According to HSE06, ordered In₀.₅Al₀.₅BP₂ in P3m1 has a theoretical smallest direct gap of 0.603 eV.

According to TASK, LiCd₂InSe₄ in I4̄2m (+1.5% biaxial strain in the (001) plane) has a theoretical smallest direct gap of 2.482 eV.

At the HSE06 level, MgSc₂SnO₆ in P6̄m2 shows a theoretical smallest direct gap of 2.656 eV.

At the HSE06 level, ordered In₀.₈₇₅Al₀.₁₂₅Sb in Amm2 (-1% uniaxial strain along [010]) shows a theoretical smallest direct gap of 0.503 eV, an energy relative to the unstrained cell of 0.721 meV/atom and a uniaxial stress, positive in tension of -0.677 GPa.

According to r2SCAN+D3(BJ), C12H12N2Po2 in P-1 (remark: doubtful: the cell isn't fully relaxed) has a theoretical smallest direct gap of 1.094 eV.

Experiment gives unstrained InF3 (R-3c) a band gap of 8.2 eV. According to PBE0@PBE, InF₃ in R3̄c (+1.5% biaxial strain in the (0001) plane, other dimensions held) has a theoretical smallest direct gap of 7.054 eV.

According to DD-r2SCANH, Ba₂GeTe₄ in P2₁/m has a theoretical smallest direct gap of 1.540 eV.

At the PBEsol level, ordered Cs₀.₂₅Rb₀.₇₅Na₀.₅Li₀.₅Te in Fmm2 shows a theoretical smallest direct gap of 2.150 eV.

At the HSE06 level, Sr2AuAsO6 in C2/m (+0.75% biaxial strain in the (010) plane) shows a theoretical smallest direct gap of 3.249 eV, a hole mass (harmonic mean over directions) of 3.092 m_e, an energy relative to the unstrained cell of 0.880 meV/atom and a mean in-plane stress, positive in tension of 1.665 GPa.

According to r2SCAN, Al₃BAs₄ in Cm (on the lattice of Ga3BAs4) has a theoretical smallest direct gap of 1.207 eV.

According to LC-ωPBE, Cu₂HPSe₄ in P1 has a theoretical smallest direct gap of 5.952 eV.

At the M08-SO level, CaLaAuSSe2 in Cmcm (at 6 GPa) shows a theoretical smallest direct gap of 4.122 eV.

At the HSE06 level, Mg₃Sn₄GeO₈ in Pm (at 6 GPa) shows a theoretical smallest direct gap of 0.998 eV.

According to LDA, Y₂SnTe₄ in Cm (at 1 GPa) has a theoretical smallest direct gap of 0.756 eV.

According to HSE06, Mg₂ZnAs₂ in Ibam (+3% uniaxial strain along [001], other dimensions held) (remark: doubtful: the gap is so narrow that the bands may be crossed or inverted) has a theoretical smallest direct gap of 0.148 eV.

At the r2SCAN level, K3Na2AuO2Te in P-4m2 (+2% biaxial strain in the (001) plane) shows a theoretical smallest direct gap of 1.895 eV.

As measured, La2O3 (C-form, Ia-3) has an optical gap of 5.6 eV (film, onset of strong absorption, UV absorption edge). At the PBEsol level, La2O3 in Pnma (+1% biaxial strain in the (100) plane, other dimensions held) shows a theoretical smallest direct gap of 2.664 eV.

At the rev-vdW-DF2 level, MgTeMoO₆ in P2₁2₁2 shows a theoretical smallest direct gap of 3.016 eV.

According to LDA, Rb2Na2Au2SbP in Pm has a theoretical smallest direct gap of 0.738 eV.

At the r2SCAN+D3(BJ) level, ordered Zr₀.₂₅Ti₀.₇₅S₂ in R3̄m shows a theoretical smallest direct gap of 0.316 eV.

In experiments on Hg2GeSe4 (I-4), the band gap is 1.17 eV (powder, UV-vis diffuse reflectance). According to r2SCAN, Hg₂GeSe₄ in I4̄2m has a theoretical smallest direct gap of 0.906 eV.

At the PBEsol level, ScZrNO₂ in I2₁2₁2₁ (at 8 GPa) shows a theoretical smallest direct gap of 2.461 eV.

According to WC, CaCdPH in P63mc (on the lattice of CaMgPH) has a theoretical smallest direct gap of 1.549 eV.

At the revM06 level, C7H7NO2Se4 in P21/c (on the lattice of C7H7NO2S4) shows a theoretical smallest direct gap of 3.912 eV.

When MgGeO3 (Pbca) is measured, the optical gap is 5.68 eV (polycrystal, 295 K, diffuse reflectance). At the DD-RSH-CAM level, MgGeO₃ in P2₁/m shows a theoretical smallest direct gap of 7.632 eV.

At the AM05 level, BiInO₃ in Pna2₁ (+1.6% uniaxial strain along [010]) shows a theoretical smallest direct gap of 2.946 eV.

At the CAM-B3LYP level, TlHgNO₃Cl₂ in P6₃/mmc shows a theoretical smallest direct gap of 7.984 eV.

According to HSE06, Sc5GaN6 in C2/m (+2% biaxial strain in the (001) plane) has a theoretical smallest direct gap of 2.395 eV, a hole mass (harmonic mean over directions) of 0.411 m_e, an energy relative to the unstrained cell of 13.51 meV/atom and a mean in-plane stress, positive in tension of 9.603 GPa.

According to TPSSh, TeO₃ in P4̄2₁c has a theoretical smallest direct gap of 1.357 eV and a median energy of the optical transitions of 7.217 eV.

According to GW (G0W0 from PBEsol), ordered In₀.₆₂₅Ga₀.₃₇₅Se₀.₈₇₅S₀.₁₂₅ in P3m1 (+0.8% biaxial strain in the (0001) plane) has a theoretical smallest direct gap of 1.118 eV.

At the r2SCAN+D3(BJ) level, C10Br8 in P21/c (remark: doubtful: it relaxed to a cell whose proportions differ from the given one's by over 8%) shows a theoretical smallest direct gap of 2.025 eV.

According to r2SCAN, In6AlAs6P in R3m has a theoretical smallest direct gap of 0.369 eV.